Simulation summary

MoWC (space group I-4m2, tetragonal) by DFT (PBE) (remark: doubtful: it includes the strain energy of another functional's geometry) → heat of formation -0.06 eV/atom
Cd2CaAs2 (space group P-3m1, trigonal) by DFT (PBEsol) → ρ_calc 5.858 g cm⁻³, nearest-neighbor distance averaged over all atoms 2.761 Å, lattice constant a 4.378 Å, lattice constant c 7.083 Å, mean As-site bond distance (CN = 7) 2.855 Å [experiment: density = 5.74 g/cm³ (CaAl2Si2 type, X-ray density, X-ray diffraction), a = 4.391, c = 7.184 Å]
pyrite-type SiP2 (space group Pa-3, cubic) by DFT (PBEsol) → ρ_calc 3.241 g cm⁻³, nearest-neighbor distance averaged over all atoms 2.237 Å, lattice constant a 5.693 Å, mean Si-site bond distance (CN = 6) 2.392 Å [experiment: a = 5.707 Å (298 K, diffraction)]
K2CdCl4 (space group I4/mmm) by HSE06@PBE → computed smallest direct gap 4.923 eV